Computed values

Mg2SbI (space group #164) by r2SCAN+rVV10 (remark: or more) -> maximum eigenvalue of the hole effective-mass tensor 50 m_0
ScMgPt2 (space group Fm-3m) by DFT-r2SCAN -> formation enthalpy -1.13 eV per atom
wurtzite magnesium selenide by DFT-HSE06 -> calculated Eg (direct) 3.69 eV; vs experimental value: MgSe (zincblende, F-43m): band gap 4.0 eV
cubic rubidium hexafluorogermanate (space group #225) by DFT-r2SCAN -> atomic volume 17.1 Å³/atom; vs experimental value: Rb2GeF6 (P63mc): volume 16.35 Å³/atom (diffraction)
Ca3GeSe4 (space group #31) by r2SCAN+rVV10 -> atomic volume 25.6 Å³/atom
NaAuS (space group Cmcm) by r2SCAN+rVV10 -> lowest optical phonon frequency ω_opt(Γ) 42 cm-1, highest zone-centre phonon wavenumber with the longitudinal-optical (LO) correction 358 cm-1
Ca2GaSi3 (space group P3m1) by DFT-r2SCAN -> formation enthalpy -0.44 eV per atom
ThWB4 (space group #65) by DFT-r2SCAN -> density 11.18 g/cm3, E_compound − E_competing phases -13 meV/atom, atomization energy per atom 7.00 eV per atom, electronic DOS g(EF) 0.33 per eV per atom; vs experimental value: density 11.25 g/cm³ (X-ray density, X-ray diffraction)
ThPd5 (space group #189) by DFT-r2SCAN -> atomic volume 17.4 Å³/atom
Mg3Ga2Si3N8 (space group #81), wavelength: 1064 by at 1064 nm, r2SCAN carried to HSE06's gap by Miller's rule -> largest phase-matchable effective SHG coefficient at 1064 nm 0.00 pm/V, phase-matched second-harmonic figure of merit d_eff²/n³ at a fundamental wavelength of 1064 nm 0.00 pm²/V², orientationally averaged second-order non-linear coefficient d for a 1064 nm pump 1.26 pm/V, max. d_SHG (all polarizations parallel, λ = 1064 nm) 1.72 pm/V
Cs2TeSe4 (space group #63) by r2SCAN+rVV10 -> orientation-averaged dn/dp 79.44 10⁻³ per GPa, largest stress-optical coefficient 260.79 per TPa, highest AO figure of merit for longitudinal acoustic waves 1319.7 10⁻¹⁵ s³/kg, max. Brillouin FOM (n⁷p²/ρv) 10216 10⁻⁹ m² s/kg
GeSi2O6 (space group P21/c) by DFT-r2SCAN -> atomic volume 13.0 Å³/atom